First-principles data

crystal & symmetry & system & method & result & lab value \\
\hline
YPd5Sb & P4/mmm & - & DFT (LDA) & D(E) averaged from about 0.2 eV below to about 0.2 eV above EF 0.223 states/eV per atom & - \\
Ba2CuAu & P63/mmc, No. 194 & +1.5% [1-100] uniaxial strain & r2SCAN+D4 & D(E) averaged from about 0.2 eV below to about 0.2 eV above EF 0.646 states/eV per atom; strain energy Es 0.935 meV per atom; stress along the uniaxial loading direction (positive for tension) 0.533 GPa & - \\
GaWCN & P3m1, No. 156 & - & OFR2 & D(E) averaged from about 0.2 eV below to about 0.2 eV above EF 0.241 states/eV per atom; average Fermi velocity 4.461 10⁵ m/s & - \\
CeCuGe & P63/mmc & +1.6% biaxial strain in the (0001) plane & AM05 & D(E) averaged from about 0.2 eV below to about 0.2 eV above EF 2.752 states/eV per atom; DOS spin polarization near EF 72.11 %; highest spin magnetic moment among all atomic sites 0.642 μB; strain energy Es 3.685 meV per atom; mean in-plane stress σ∥ (positive = tensile) 1.973 GPa & unstrained CeCuGe (P63/mmc): ordered moment = 1.11 μB (for Ce, 1.5 K, neutron powder diffraction) \\